Calculated properties

HSE06 gives orthorhombic gallium vanadate (space group P2_12_12_1) a calculated Eg of 5.02 eV.

r²SCAN predicts that Ta3Nb6H5O7 (space group P4/mmm) has a calculated Eg of 0.00 eV.

HSE06 gives tetragonal Au4Se4Si (space group I-42m) a calculated Eg of 1.00 eV.

r2SCAN+rVV10 predicts that trigonal La4Mg2P3S2 (space group P-3m1) has a calculated Eg of 0.00 eV.

HSE06 gives orthorhombic AlInO3 (space group Pnma) a calculated Eg of 4.38 eV.

r2SCAN+rVV10 predicts that tungsten aluminum boride MAB phase has a calculated Eg of 0.00 eV.

HSE06 gives K2CuVSe2S2 (space group P-1) a calculated Eg of 2.09 eV.

r2SCAN+rVV10 predicts that monoclinic AlF4NO (space group P2_1) has a calculated Eg of 3.33 eV.

HSE06 gives orthorhombic Co5Ge5Li3ScTiV3 (space group Imm2) a calculated Eg of 1.06 eV.

r²SCAN predicts that Li2TiO2 (space group P3m1) has a calculated Eg of 0.00 eV.

In the lab, Zn2SiO4 (willemite, R-3) shows a band gap of 5.4 eV. DD-r2SCANH with spin-orbit coupling gives Zn2SiO4-III (space group Pnma) a calculated Eg of 6.62 eV.

r²SCAN gives tetragonal As2CaO8Zr (space group I-4m2) a calculated Eg of 4.49 eV.

r²SCAN gives tetragonal C2TaZr (space group P4/nmm) a calculated Eg of 0.00 eV.

When SnO2 (P42/mnm) is measured, the band gap is 3.6 eV (n-type). r2SCAN+rVV10 gives cubic stannic oxide (space group I-43m) a calculated Eg of 3.05 eV.

HSE06 gives Ge3Te2Se (space group Pnma) a calculated Eg of 0.51 eV.

In experiments on BiInS3 (Pnma), the band gap is 1.3 eV (film, 500 nm, optical absorption). HSE06 predicts that monoclinic BiInS3 (space group P2_1/m) has a calculated Eg of 1.96 eV.

PBEsol gives trigonal HfLi2MgN8Y2Zr3 (space group P3m1) a calculated Eg of 0.00 eV.

HSE06 predicts that orthorhombic Bi2CaMg4Sn (space group Amm2) has a calculated Eg of 0.49 eV.

DD-r2SCANH with spin-orbit coupling predicts that ZnSi2CN2 (space group I-4m2) has a calculated Eg of 3.79 eV.

HSE06 predicts that rhombohedral AsSiTe3 (space group R-3) has a calculated Eg of 1.73 eV.

HSE06 predicts that trigonal S2Se4SiW2 (space group P-3m1) has a calculated Eg of 0.56 eV.

r²SCAN gives tetragonal P4PtSi3 (space group I-42m) a calculated Eg of 0.38 eV.

r²SCAN predicts that rhombohedral Fe3NiP12Sr (space group R-3) has a calculated Eg of 0.00 eV.

r²SCAN predicts that rhombohedral beryllium silicon nitride (space group R3m) has a calculated Eg of 2.50 eV.